{"formula": "ScCu7O12", "sg": "#204", "xc": "SG4", "volume [Å³ per atom]": 9}
{"formula": "FeCoAl2", "sg": "P4/mmm", "case": "P4/mmm order with 67% unlike pairs", "xc": "DFT-LDA", "volume [Å³ per atom]": 11}
{"formula": "La6Co2Mn", "sg": "#162", "xc": "HISS", "volume [Å³ per atom]": 31}
{"formula": "NbNiSi", "sg": "#44", "xc": "DFT (PBEsol)", "volume [Å³ per atom]": 13}
{"formula": "BaCu4As2", "sg": "R-3m", "case": "+1.6% biaxial strain in the (0001) plane", "xc": "DFT (PBEsol)", "volume [Å³ per atom]": 18, "experiment": "unstrained BaCu4As2 (R-3m): volume = 18.09 Å³/atom (diffraction)"}
{"formula": "NaAgZn2F6", "sg": "P4/mmm", "xc": "DFT (PBEsol)", "volume [Å³ per atom]": 13}
{"formula": "GePb2C2Sn", "sg": "I-4m2", "xc": "PET-OMat-S (machine-learned potential)", "volume [Å³ per atom]": 23}
{"formula": "Hg2Zn2S3Se", "sg": "R3m", "xc": "PET-MAD-S 1.6+D3(BJ) (machine-learned potential)", "volume [Å³ per atom]": 23}
{"formula": "NiAgMn3", "sg": "#8", "xc": "DFT (PBEsol)", "volume [Å³ per atom]": 13}
{"formula": "BaAuPdGe2", "sg": "#119", "xc": "r2SCAN meta-GGA", "volume [Å³ per atom]": 22}
{"formula": "Be2SSe", "sg": "#122", "xc": "r2SCAN meta-GGA", "volume [Å³ per atom]": 16}
{"formula": "TiNi4Au", "sg": "F-43m", "xc": "optB88-vdW", "volume [Å³ per atom]": 13}
{"formula": "barium selenide", "sg": "#194", "xc": "TM", "volume [Å³ per atom]": 35, "experiment": "BaSe (Fm-3m): volume = 35.94 Å³/atom (diffraction)"}
{"formula": "hexagonal FeGe", "sg": "P6/mmm", "case": "+2.4% uniaxial strain along [11-20]", "xc": "DFT (PBEsol)", "volume [Å³ per atom]": 14, "experiment": "unstrained FeGe (P213): volume = 12.89 Å³/atom (diffraction)"}
{"formula": "Ga3Se2S", "sg": "P3m1", "xc": "r²SCAN+D3(BJ)", "volume [Å³ per atom]": 23}
{"formula": "W2TiS5Te", "sg": "#8", "case": "-1% isotropic strain within the (001) plane", "xc": "rev-vdW-DF2", "volume [Å³ per atom]": 20}